Formula, Symmetry, System, observed, Theory, Result
Rh2Zn3Sn2, P63/mmc, -, -, r²SCAN, bulk elastic modulus 119 GPa
Cu63Sn, Fm-3m, -, -, r²SCAN, heat of formation 0.0 eV/atom
Zn2PtO4, Imma, -, -, r²SCAN, net magnetization 0.0 μB/atom
GeIrTe, Pbca, -, -, r²SCAN, crystallographic density D_x 10.88 g/cm3; E_coh 4.66 eV/atom
MgZnS2, Pna21, (210) surface, -, r2SCAN+rVV10, γ_surf 0.7 J m-2
Ba3W2O9, R-3c, -, volume 14.77 Å³/atom (diffraction), r²SCAN, atomic volume 15 Å³/atom
Bi31OsO32Se16, P4mm, -, -, r²SCAN, net magnetization 0.0 μB/atom
ZnSiBi2, I-42d, -, -, r²SCAN, net magnetization 0.0 μB/atom